First-principles data

[SevenNet-l3i5 (machine-learned potential)] SnGe in P3m1, Mn substituting for Sn (site 3 of 4), 1 in 16: substitution energy = 1.16 eV
[GGA-PBEsol] MoO3 in P4/nmm, no. 129: volume = 14.0 Å³ per atom [measured: MoO3 (Pnma): volume = 12.68 Å³/atom (diffraction)]
[GGA-PBEsol] (10-10)-oriented β-AsPd2 surface, slab thickness = 5.8 Å: surface energy = 1.11 J/m²
[HSE06@PBE] 2H-S2W in P63/mmc, no. 194, atomically thin sheet, 5 ML: ionization potential = 5.31 eV [measured: S2W (R3m): ionisation energy = 5.74 eV (film, 1 layer)]
[PBE+D3(BJ)] AlI2Pd5 in I4/mmm, no. 139: lattice constant a = 4.009 Å, lattice constant c = 19.41 Å, density = 8.653 g/cm³, mean distance to the nearest neighbour = 2.699 Å, mean spacing of the layers = 9.706 Å [measured: a = 4.034, c = 19.469 Å (tetragonal van der Waals layered, single crystal, 101 K, single-crystal X-ray diffraction), density = 8.405 g/cm³ (single crystal, X-ray density, X-ray diffraction)]
[GGA-PBEsol] (10-10)-oriented SeTi surface in P63/mmc, no. 194, slab thickness = 8.7 Å: density of states within about 0.2 eV of the Fermi level = 1.185 states/eV per atom
[GGA-PBEsol] (11-20)-oriented Al2AsGaP2 surface in P3m1, no. 156, slab thickness = 5.9 Å: surface energy = 0.93 J/m²
[r²SCAN] (110)-oriented fct CoPt surface, slab thickness = 5.7 Å (remark: doubtful: it includes the strain energy of another functional's geometry): surface energy = 2.23 J/m²
[GGA-PBE] (110)-oriented CuNi2Zn surface in Fm-3m, no. 225, slab thickness = 4.0 Å (remark: doubtful): density of states within about 0.2 eV of the Fermi level = 0.949 states/eV per atom
[GGA-PBEsol] (001)-oriented tetragonal rutile O2Sn surface, slab thickness = 8.0 Å: computed band gap = 0.56 eV [measured: bulk O2Sn (P42/mnm): band gap = 3.5 eV (approximate)]
[AM05] L10 GaTi in P4/mmm, no. 123: density of states within about 0.2 eV of the Fermi level = 0.716 states/eV per atom, mean Fermi velocity = 4.174 10⁵ m/s
[HSE] O5SnW in Pm, no. 6: computed widest gap near the Fermi level = 2.922 eV, computed gap between filled and empty levels = 2.922 eV